Calculated properties

We ran DFT-LDA on cubic perovskite TlNiF3 [Pm-3m] and found that its magnetic moment is 0.00 μB/atom. Experiment gives TlNiF3 (6H, P63/mmc) a saturation moment per atom of 0.084 μB (77 K).

When Ag2SiTe3 [Cm] is calculated with DFT (PBEsol), the enthalpy of formation is 0.06 eV/atom.

We ran DFT-LDA on Hg7O3Cl2 [Pbcm] (+2% biaxial strain in the (001) plane) (remark: doubtful: it relaxed to a cell whose proportions differ from the given one's by over 8%) and found that its volume is 21.1 Å³ per atom. As measured, unstrained Hg7O3Cl2 (Pbcm) has a volume of 22.02 Å³/atom (diffraction).

We ran DFT (r2SCAN) on HfRh5 [Cmmm] (-0.5% equibiaxial strain in (001)) and found that its theoretical band gap Eg is 0.00 eV.

We ran DFT (PBEsol) on SmAsSe [P4/nmm] (-3.6% biaxial (001) strain at constant perpendicular cell length) and found that its electronic DOS in a window of about ±0.2 eV centered on the Fermi energy is 2.720 states/eV per atom, its spin polarization around the Fermi energy is 91.16 %, its maximum site-projected spin moment is 5.162 μ_B, its ΔE vs. the undeformed cell is 38.12 meV per atom and its mean in-plane stress σ∥ (positive = tensile) is -8.180 GPa.

When CdZr3S [Cmcm] is calculated with DFT (r2SCAN), the theoretical band gap Eg is 0.00 eV.

When Si2H2Cl4 [P2_1/c] (P = 6 GPa) is calculated with r2SCAN+rVV10, the longest Cl bond length in the first coordination shell is 2.037 angstrom and the change in cell volume is -24.05 %.

We ran CHGNet 0.3.0 (machine-learned potential) on Hf4Fe4Cu2Rh2AlIn3 [Fmm2] and found that its volume is 15.8 Å³ per atom.